Computed values

| Formula | Space group | Case | Functional | Remark | Result | lab value |
|---|---|---|---|---|---|---|
| RhTa2 | I4/mcm, No. 140 | using the Ta2Co cell parameters | SCAN | - | DOS near EF (about ±0.2 eV) 0.593 states/eV per atom | - |
| PtPd2 | P-3m1 | +2% biaxial strain in the (0001) plane | SCAN | - | DOS near EF (about ±0.2 eV) 1.764 states/eV per atom; Fermi velocity averaged over the Fermi surface 3.218 10⁵ m/s; E_strain 10.88 meV per atom; direction-averaged in-plane stress σip (positive for tension) 5.788 GPa | - |
| Co2Mo | Cmcm, No. 63 | - | r²SCAN | - | DOS near EF (about ±0.2 eV) 1.017 states/eV per atom | - |
| W3Ta | P4/mmm, No. 123 | - | HSE06 | - | DOS near EF (about ±0.2 eV) 0.286 states/eV per atom; Fermi velocity averaged over the Fermi surface 8.645 10⁵ m/s | - |
| WTiB2 | Amm2, No. 38 | - | rev-vdW-DF2 | - | DOS near EF (about ±0.2 eV) 0.218 states/eV per atom; Fermi velocity averaged over the Fermi surface 4.627 10⁵ m/s | - |
| PdHf2N | R-3m, No. 166 | - | r²SCAN | - | DOS near EF (about ±0.2 eV) 0.541 states/eV per atom; Fermi velocity averaged over the Fermi surface 4.220 10⁵ m/s; Drude ħω_p (rms average over x, y and z) 4.460 eV; ħω_p,ab 4.999 eV; ħω_p,c 3.113 eV; (ρλ)_avg over directions 12.08 10⁻¹⁶ Ω m² | - |
| NiSi2 | Fm-3m | +2% uniaxial strain along [110] | optB88-vdW | - | DOS near EF (about ±0.2 eV) 0.311 states/eV per atom; Fermi velocity averaged over the Fermi surface 6.969 10⁵ m/s; E_strain 1.772 meV per atom; uniaxial stress σ (positive in tension) 2.178 GPa | - |
| Fe2CuAl3 | P4/mmm | +1.5% uniaxial strain along [110], other dimensions held | WC | - | DOS near EF (about ±0.2 eV) 0.819 states/eV per atom; spin polarization P close to the Fermi level -16.81 %; maximum local spin moment 0.107 μB | - |
| Zn2TaTi3 | P-3m1, No. 164 | using the Ti3TaSn2 cell parameters | HSE06 | - | DOS near EF (about ±0.2 eV) 1.005 states/eV per atom | - |
| AlCuMo2 | P4/mmm, No. 123 | - | HSE03 | - | DOS near EF (about ±0.2 eV) 0.372 states/eV per atom; Fermi velocity averaged over the Fermi surface 7.061 10⁵ m/s | - |
| ZrZnSn2 | P4/mmm | at 1.5 GPa | MS2 | - | DOS near EF (about ±0.2 eV) 0.528 states/eV per atom; Fermi velocity averaged over the Fermi surface 6.824 10⁵ m/s | - |
| D022 Ni3V | - | - | HSE06 | - | DOS near EF (about ±0.2 eV) 0.353 states/eV per atom; Fermi velocity averaged over the Fermi surface 4.606 10⁵ m/s | - |
| RhTiHf2 | P4/mmm, No. 123 | using the Hf2ZrRh cell parameters | rSCAN | - | DOS near EF (about ±0.2 eV) 1.159 states/eV per atom | - |
| ordered Al0.5In0.5Sc | Pmmm, No. 47 | using the MgSc2In cell parameters | r²SCAN | - | DOS near EF (about ±0.2 eV) 0.816 states/eV per atom; Fermi velocity averaged over the Fermi surface 2.946 10⁵ m/s; Drude ħω_p (rms average over x, y and z) 3.588 eV; (ρλ)_avg over directions 16.62 10⁻¹⁶ Ω m² | - |
| ZrCd | P4/nmm, No. 129 | - | HSE06 | - | DOS near EF (about ±0.2 eV) 0.627 states/eV per atom; Fermi velocity averaged over the Fermi surface 4.066 10⁵ m/s | - |
| ZnMnGe | P4/nmm, No. 129 | - | r²SCAN | not the ground state | DOS near EF (about ±0.2 eV) 0.413 states/eV per atom; spin polarization P close to the Fermi level -7.51 %; maximum local spin moment 3.463 μB | - |
| T′-phase lanthanum copper oxide | - | +3% biaxial strain in (110), no Poisson relaxation | PBEsol | - | DOS near EF (about ±0.2 eV) 0.124 states/eV per atom; E_strain 24.08 meV per atom; direction-averaged in-plane stress σip (positive for tension) 8.589 GPa | - |
| La3P2Te | Immm, No. 71 | - | r²SCAN | - | DOS near EF (about ±0.2 eV) 0.322 states/eV per atom | - |
| Ni3Si (trinickel silicide) | Pm-3m, No. 221 | +2.25% [110]/[001] shear strain | optB86b-vdW | - | DOS near EF (about ±0.2 eV) 0.566 states/eV per atom; Fermi velocity averaged over the Fermi surface 1.481 10⁵ m/s; E_strain 2.262 meV per atom; shearing stress 3.034 GPa | - |
| Zn2RuLa3 | P4/mmm, No. 123 | -2.4% biaxial strain in (001), no Poisson relaxation | HSE06 | - | DOS near EF (about ±0.2 eV) 0.834 states/eV per atom; E_strain 11.48 meV per atom; direction-averaged in-plane stress σip (positive for tension) -3.245 GPa | - |
| Al8Ge | I4/mmm, No. 139 | - | rSCAN | - | DOS near EF (about ±0.2 eV) 0.377 states/eV per atom | - |
| RuTa5 | C2/m, No. 12 | uniaxial strain ε = +1.5% along [010] | r²SCAN | - | DOS near EF (about ±0.2 eV) 0.650 states/eV per atom; E_strain 2.474 meV per atom; uniaxial stress σ (positive in tension) 3.183 GPa | - |
| Ru3Ni2Al5 | P4/mmm | - | HSE06 | - | DOS near EF (about ±0.2 eV) 0.320 states/eV per atom | - |
| Ga2Mo5Hf | P-4m2, No. 115 | using the HfCr5Ga2 cell parameters | r²SCAN | doubtful | DOS near EF (about ±0.2 eV) 0.461 states/eV per atom | - |
| yttrium hypocarbide electride | - | - | r²SCAN | - | DOS near EF (about ±0.2 eV) 0.772 states/eV per atom; Fermi velocity averaged over the Fermi surface 2.291 10⁵ m/s | - |
| CrNiF6 | R-3, No. 148 | - | r²SCAN | not the ground state | DOS near EF (about ±0.2 eV) 0.618 states/eV per atom; spin polarization P close to the Fermi level 96.90 %; maximum local spin moment 1.958 μB | - |
| TiZr2TaN4 | Pmm2, No. 25 | using the HfZr2TiN4 cell parameters | r²SCAN | - | DOS near EF (about ±0.2 eV) 0.380 states/eV per atom | - |
| face-centered cubic platinum | - | uniaxial strain ε = +2% along [111] | r2SCAN+rVV10 | - | DOS near EF (about ±0.2 eV) 1.721 states/eV per atom; Fermi velocity averaged over the Fermi surface 4.338 10⁵ m/s; Drude ħω_p (rms average over x, y and z) 8.980 eV; ħω_p,ab 9.201 eV; ħω_p,c 8.521 eV; (ρλ)_avg over directions 3.620 10⁻¹⁶ Ω m² | unstrained Pt (Fm-3m): plasma energy 6.6 eV (300 K, infrared Drude fit), plasma energy 5.15 eV (Drude fit by eye to infrared optical constants); unstrained Pt (fcc, Fm-3m): plasma energy 5.15 eV (optical) |
| B4AlSb3As2 | Imm2, No. 44 | uniaxial strain ε = +2.25% along [001] | WC | - | DOS near EF (about ±0.2 eV) 0.076 states/eV per atom | - |
| In2Ag2MgLa | P-3m1, No. 164 | - | r2SCAN+SOC | - | DOS near EF (about ±0.2 eV) 0.563 states/eV per atom | - |
| ScZrTi2P2 | I4mm | - | HSE06 | - | DOS near EF (about ±0.2 eV) 0.481 states/eV per atom | - |
| α-molybdenum monoboride | - | biaxial ε∥ = +1.6%, (100) plane | PBEsol | - | DOS near EF (about ±0.2 eV) 0.346 states/eV per atom; E_strain 10.15 meV per atom; direction-averaged in-plane stress σip (positive for tension) 9.745 GPa | - |